Calculated properties

According to MS-PBEl, trigonal cesium sodium iridium chloride (Cs2NaIrCl6) (P-3m1, #164) has a ΔHf of -1.39 eV atom⁻¹.
According to CHGNet 0.3.0 (machine-learned potential), trigonal ordered CdS0.5Te0.5 (P3m1, #156) has a cell volume per atom of 30.8 Å³ per atom.
At the PBEsol level, LuSc5N6 (P-3m1) shows a min. optical phonon freq. at Γ (imag. as negative) of 88.61 cm^-1.
At the LDA level, orthorhombic Sc-Zr-Mg compound Sc2ZrMg (Pmmm, #47) (remark: doubtful: the average over energy may be far from the value at the Fermi level itself, and can even change the other way) shows a N(E) within ~0.2 eV of EF of 1.477 states/eV per atom.
At the HISS level, NiAs-type aluminum arsenide shows a computed electronic band gap of 0.00 eV. Experiment gives AlAs (cubic, F-43m) a band gap of 2.16 eV (indirect).
According to PBEsol, PbHg2Zn2Se5 (I-4m2) has a harmonic average of the effective mass of holes over crystal directions of 0.781 m_0.
According to r2SCAN, Mo2IrRh (P4/mmm) (+1.6% biaxial strain in the (001) plane) has a cell volume per atom of 14.9 Å³ per atom.
At the PBEsol level, tetragonal Ti-Mo-Pd compound Ti3Mo2Pd (P4/mmm, #123) shows an electron-phonon resistivity at 300 K of 34.5 μΩ·cm.
At the PBEsol level, orthorhombic rubidium silver titanium selenide (Rb2Ag2TiSe4) (C222, #21) shows a CBM effective mass of 0.79 m_0.
At the HSE06 level, orthorhombic Al4NP3 (Amm2, #38) (at the lattice parameters of Ga4NP3) shows a computed Eg (direct) of 0.490 eV.
At the HSE12s level, Ga2AlAsSb2 (P3m1) (on the lattice of Ga2AlPSb2) shows a computed Eg (direct) of 0.324 eV.
According to HSEsol, orthorhombic hafnium palladium silicide (Hf2PdSi2) (Immm, #71) (P = 3 GPa) (remark: without LO-TO splitting) has an ω_max(Γ) of 482 cm^-1.
At the vdW-DF3-opt1 level, tetragonal niobium molybdenum vanadium carbide (NbMoV2C2) (P4mm, #99) shows a computed electronic band gap of 0.00 eV.
At the HSE06 level, tetragonal Nb-Rh-Al compound NbRh2Al3 (P4/mmm, #123) shows a ΔHf of -1.03 eV atom⁻¹.
At the PBEsol level, Cu2GaAlO4 (Pmma) shows a ΔHf of -1.74 eV atom⁻¹.
At the PBEsol level, orthorhombic scandium titanium nitride (Sc2TiN) (Immm, #71) shows a N(E) within ~0.2 eV of EF of 0.844 states/eV per atom, a mean Fermi speed of 2.345 10⁵ m/s, a modulus of rigidity (Hill average) of 51.96 GPa, a Young's modulus (Voigt–Reuss–Hill average) of 133.7 GPa, a Hill-averaged Poisson ratio of 0.286 and an isotropic aggregate VP of 6.736 km s⁻¹.
According to PET-OMat-S (machine-learned potential), cubic In-Sn-Bi compound InSnBi (F-43m, #216) has a compression modulus of 41 GPa.
According to PBEsol, B11 TiAu (P4/nmm) has a cell volume per atom of 16.4 Å³ per atom. Experimentally, TiAu (Pm-3m) has a volume of 17.23 Å³/atom (diffraction).
According to PBEsol, Ni8Sn (I4/mmm) (+1.5% biaxial strain in the (001) plane) (remark: without LO-TO splitting) has an ω_max(Γ) of 271 cm^-1.
According to SevenNet-l3i5+D3(BJ) (machine-learned potential), monoclinic Cu2ZnGeS3Te (Cm, #8) has a compression modulus of 70 GPa.
At the PBEsol level, Ruddlesden-Popper Ba2ZrO4 (remark: without LO-TO splitting) shows an ω_max(Γ) of 531 cm^-1.
At the PBEsol level, monoclinic lithium scandium rhodium oxide (Li2ScRhO4) (P2/m, #10) (remark: doubtful) shows a CBM effective mass of 1.19 m_0.
At the r2SCAN level, monoclinic LiH3S2 (C2/m, #12) shows a CBM effective mass of 0.53 m_0.
At the HSE06 level, tetragonal barium copper arsenide (BaCu2As2) (P4/nmm, #129) shows a computed electronic band gap of 0.00 eV.